Simulation summary

Calculations on ZnCr4V5 in No. 123 with DFT-PBEsol yield a computed band gap of 0.00 eV. Calculations on RuNi2Cu in P-6m2 with DFT-PBEsol yield a c13 of 152.0 GPa, a c33 of 377.9 GPa, a c44 of 76.86 GPa, a Poisson's ratio (Hill) of 0.324, a vL (polycrystal) of 5.915 km s⁻¹ and a transverse sound velocity vt of the polycrystalline aggregate of 3.019 km s⁻¹. With mTASK, we obtain for KUO3 in Pm-3m a computed band gap of 1.45 eV. With rev-vdW-DF2, we obtain for silicon replacing aluminum (site 2 of 5) in Al5In2As7 in No. 8 (on 1 of 15 sublattice sites) a computed largest energy gap near the Fermi level of 0.978 eV and a computed E_LUMO − E_HOMO of 0.000 eV. Calculations on PtNbSi in No. 62 with DFT-r2SCAN yield a cell length a of 6.465 Å, a b of 3.819 Å, a lattice parameter c of 7.382 Å, a crystal density of 11.52 g/cm3, an avg. NN distance rNN of 2.486 Å and a smallest interatomic separation of 2.400 Å. When it is measured, a = 6.411, b = 3.817, c = 7.356 Å (powder XRD, on the paper's own axes). With SevenNet-l3i5 (machine-learned potential), we obtain for Cu8Au2Si in No. 12 (remark: without LO-TO splitting) an ω_max(Γ) of 252 cm^-1. Calculations on AlCuPt2 in No. 123 with optB88-vdW yield a mean density of states in a window of roughly ±0.4 eV centred on EF of 0.220 states/eV per atom. With DFT-HSE06, we obtain for the neutral mercury vacancy in ZnHg3S4 in No. 215 (32-atom simulation cell) a computed largest energy gap near the Fermi level of 1.182 eV and a computed E_LUMO − E_HOMO of 0.000 eV. Calculations on silver replacing indium in In3Pd4 in No. 148 (on 1 of 12 sublattice sites) with r²SCAN+rVV10 (remark: doubtful: it includes the strain energy of another functional's geometry) yield a substitution energy of 0.87 eV. Calculations on rock-salt ScS in Fm-3m with optPBE-vdW yield a mean density of states in a window of roughly ±0.4 eV centred on EF of 0.589 states/eV per atom. With DFT-r2SCAN, we obtain for V12Ge3As in No. 202 an average volume per atom of 13.3 A^3/atom. With DFT-r2SCAN, we obtain for Mo substituting for Ti in β-Al2TiO5 in Cmcm (1 in 6) a substitution energy of 4.66 eV.